First-principles data

Task: estimate the PBE+D3(BJ) result for B1 lanthanum monophosphide.
Answer: mean atomic volume 27 A^3/atom
Measurements on it find a volume of 27.18 Å³/atom (diffraction).

Task: estimate the LAK result for zirconium titanate [Cmmm] (+2% uniaxial strain along [100]).
Answer: energy difference ΔE with respect to the unstrained lattice 4.719 meV/atom and stress along the uniaxial loading direction (positive for tension) 7.105 GPa

Q: What does DFT-r2SCAN give for kappa-aluminum(III) oxide (-2% biaxial strain in the (001) plane)?
A: The a is 4.740 Å, the unit cell dimension b is 8.145 Å, the unit-cell parameter c is 9.062 Å, the mass per unit volume is 3.872 g/cm3, the avg. NN distance r_NN is 1.785 Å and the shortest O nearest-neighbour distance is 1.727 Å.
Experimentally, Al2O3 (Pna21) has a = 4.844, b = 8.33, c = 8.955 Å (diffraction, on the paper's own axes). Experimentally, unstrained Al2O3 (κ, Pna21) has a density of 3.72 g/cm³.

Q: What does DFT-PBE give for HfPbO₄ [P4̄m2] (remark: without LO-TO splitting)?
A: The highest-frequency Γ mode without LO–TO splitting is 607 cm^-1.

Q: What does r2SCAN+rVV10 give for TiCrCN [R3m] (remark: not the ground state)?
A: The magnetic moment is 0.6 μ_B/atom.

Task: estimate the PBE+D3(BJ) result for Mo₄Te₃ [R3̄m].
Answer: density of states N(E) averaged over approximately E_F ± 0.2 eV 0.799 states/eV per atom

Q: What does DFT-PBE give for GaAl₂As₃ [Cm] (Cm order with 39% unlike pairs)?
A: The harmonic average of the effective mass of holes over crystal directions is 0.169 mₑ.

Task: estimate the DFT-PBEsol result for Sn₃SeTe₂ [P3̄m1] (on the lattice of Pb3SeTe2).
Answer: lowest ω_opt(Γ) (< 0 if imaginary) -50.03 cm^-1

Q: What does DFT (LDA) give for Ni₄TiSnO₈ [F4̄3m] (remark: not the ground state)?
A: The maximum atom-resolved spin moment is 1.488 Bohr magnetons.

Q: What does DFT-r2SCAN give for B1 tantalum(IV) carbide?
A: The formation energy from the elements is -0.7 eV per atom.
Experiment gives TaC (Fm-3m) a formation enthalpy of -35 kcal/mol (298 K).

Task: estimate the DFT-PBE result for Ta2AsP [Imm2] (+3% uniaxial strain along [010]) (remark: without LO-TO splitting).
Answer: highest-frequency Γ mode without LO–TO splitting 376 cm^-1

Q: What does DFT-PBEsol give for iridium?
A: The density of states N(E) averaged over approximately E_F ± 0.2 eV is 0.916 states/eV per atom, the average electron speed at the Fermi level is 7.904 10⁵ m/s, the isotropic shear modulus μ (Hill approximation) is 244.6 GPa, the modulus of elasticity (Hill average) is 605.9 GPa, the single-crystal elastic constant C11 is 646.0 GPa and the single-crystal elastic constant C12 is 256.8 GPa.
When it is measured, the shear modulus is 209 GPa (polycrystal, 298 K), the Young's modulus is 510 GPa (298 K, annealed), the C11 is 580 GPa (single crystal, 300 K) and the C12 is 242 GPa (single crystal, 300 K).

Task: estimate the DFT-r2SCAN result for B2 MgAu [Pm-3m].
Answer: bulk modulus 93 GPa

Task: estimate the DFT-HSE06 result for magnesium germanium nitride [P3m1] (+0.5% biaxial strain in the (0001) plane).
Answer: calculated E_g (direct) 1.388 eV
Experimentally, MgGeN2 (Pna21) has a band gap of 4.28 eV (film, optical transmittance).

Q: What does PET-OMat-S (machine-learned potential) give for Fe₃NiB₂ [Cmcm] (-2% biaxial strain in the (001) plane)?
A: The mean atomic volume is 9 A^3/atom.

Q: What does DFT-PBE give for TaZr₂NbO₈ [P4̄m2] (remark: doubtful)?
A: The density of states N(E) averaged over approximately E_F ± 0.4 eV is 0.526 states/eV per atom.

Task: estimate the DFT-PBE result for Mo₂HfTiO₈ [Immm] (on the lattice of Zr2HfTiO8).
Answer: density of states N(E) averaged over approximately E_F ± 0.4 eV 0.397 states/eV per atom, spin polarization around the Fermi energy 82.26 % and maximum atom-resolved spin moment 1.575 Bohr magnetons

Q: What does DFT-PBE give for a two-dimensional crystal of ZrSeTe (-3% biaxial strain in its plane) (remark: doubtful)?
A: The vacuum work function is 4.8 eV.

Q: What does PET-OMat-S (machine-learned potential) give for zinc-blende GaAs [F-43m]?
A: The mean atomic volume is 24 A^3/atom.
In the lab, GaAs (F-43m) shows a volume of 22.59 Å³/atom (diffraction).

Task: estimate the DFT-PBEsol result for tetrairon mononitride [Pm3̄m] (+1% uniaxial strain along [001], other dimensions held) (remark: doubtful).
Answer: avg. NN distance r_NN 2.007 Å, shortest Fe nearest-neighbour distance 1.850 Å and longest Fe bond length in the first coordination shell 2.629 Å

Task: estimate the DFT-PBEsol result for Si₆CGe₅ [P3m1] (+3% biaxial strain in the (0001) plane, other dimensions held).
Answer: density of states N(E) averaged over approximately E_F ± 0.4 eV 0.087 states/eV per atom and ⟨σ_∥⟩ (tension positive) 5.592 GPa

Task: estimate the PET-MAD-S 1.6 (machine-learned potential) result for Tl₂InI₃ [Cmmm].
Answer: bulk modulus 18 GPa

Q: What does DFT-PBEsol give for AuSn₈Sb [C222]?
A: The a is 6.435 Å, the unit cell dimension b is 12.00 Å, the unit-cell parameter c is 6.907 Å, the mass per unit volume is 7.900 g/cm3 and the avg. NN distance r_NN is 2.903 Å.

Q: What does HSE06@PBE give for W₄S₃Se₅ [P3m1] (+2% biaxial strain in the (0001) plane)?
A: The calculated E_gap is 1.1 eV.

Q: What does DFT (LDA) give for RuNiCu₂ [Cm] (remark: doubtful: it includes the strain energy of another functional's geometry)?
A: The formation energy from the elements is 0.2 eV per atom.

Task: estimate the DFT-r2SCAN result for calcite CaCO3 [R-3c] (+0.75% shear strain between [1-100] and [0001]).
Answer: calculated E_gap 5.7 eV

Task: estimate the DFT-PBE result for In3NPAs [P3m1].
Answer: density of states N(E) averaged over approximately E_F ± 0.2 eV 0.128 states/eV per atom

Q: What does DFT-PBE give for Hf3AlN [Cmcm] (+0.75% biaxial strain in the (001) plane)?
A: The density of states N(E) averaged over approximately E_F ± 0.2 eV is 0.484 states/eV per atom, the energy difference ΔE with respect to the unstrained lattice is 1.581 meV/atom and the ⟨σ_∥⟩ (tension positive) is 2.058 GPa.

Q: What does DFT (LDA) give for Mo₃SnS₈ [Pmm2] (remark: doubtful: it includes the strain energy of another functional's geometry)?
A: The formation energy from the elements is -0.9 eV per atom.

Q: What does LAK give for WMo3N4 [P-6m2] (remark: doubtful: it includes the strain energy of another functional's geometry)?
A: The relative energy E_rel (reference: Fmm2 ordering) is -0.522 meV/atom.

Q: What does DFT-HSE06 give for Pb₂SSe [P3m1]?
A: The calculated E_g (direct) is 1.629 eV.
As measured, PbS0.5Se0.5 (alloy, Fm-3m) has a band gap of 0.33 eV (300 K).

Task: estimate the PBE+D3(BJ) result for WTiSe₂Te₂ [P6̄m2].
Answer: formation energy from the elements -0.5 eV per atom